CuLi₅Sb₂S₈ (No. 1)
functional: PET-OMAD-S (machine-learned potential)
S-wave velocity of the polycrystalline material: 2.154 km s⁻¹
Θ_D (elastic): 260.6 K

TaNbMoP3 (Cm), (010) surface, 9.8 Å film
functional: vdW-DF3-opt2
work function Φ: 4.55 eV

ordered HfS₀.₇₅SeTe₀.₂₅ (No. 156), Lu_Hf defect (site 2 of 4), 1 of 12 replaced
functional: HSE06+D3(BJ)
substitution energy E_sub: 0.18 eV

RuTi₃(110) slab (No. 225), 6.6 Å thick layer
functional: r2SCAN meta-GGA
computed E_g: 0.00 eV

In₃RhCa₂(101̄0) slab (No. 194), 15.3 Å thick layer
functional: DFT (PBEsol)
work function Φ: 3.24 eV

Pt₃MnO₆ (No. 65), V_O× defect (3-fold site), supercell size: 30 atoms
functional: PBEsol+DMFT
remark: not the ground state
maximum long-time d-shell magnetic moment in the paramagnetic phase: 4.857 Bohr magnetons
maximum short-time (τ = 0) d-shell moment: 4.871 Bohr magnetons

InTi₂N(112̄0) slab (No. 166), 4.6 Å thick layer
functional: r2SCAN+SOC
mean density of states in a window of roughly ±0.2 eV centred on E_F: 0.508 states/eV per atom

Cu₂AgSbTe₄ (No. 121), I_Te defect, 1 of 20 replaced
functional: optB88-vdW
remark: doubtful: it includes the strain energy of another functional's geometry
substitution energy E_sub: -0.69 eV

ZrHfCS (No. 160), V_C× defect, supercell size: 28 atoms, reference: pure elements
functional: HSE06 hybrid DFT
remark: doubtful: it includes the strain energy of another functional's geometry
E_form: 3.77 eV

NbLa₃O₇ (No. 63)
functional: HSE06 hybrid DFT
average volume per atom: 14.9 Å³/atom
experimental value: volume 15.01 Å³/atom (diffraction)

SnZnCu₂SeTe₃ (No. 8), V_Sn× defect, supercell size: 32 atoms
functional: r2SCAN meta-GGA
mean density of states in a window of roughly ±0.4 eV centred on E_F: 0.447 states/eV per atom

Zr2NbRh (P4/mmm), (110) surface, 11.6 Å film
functional: PET-OMAD-S (machine-learned potential)
surface energy: 1.68 J m-2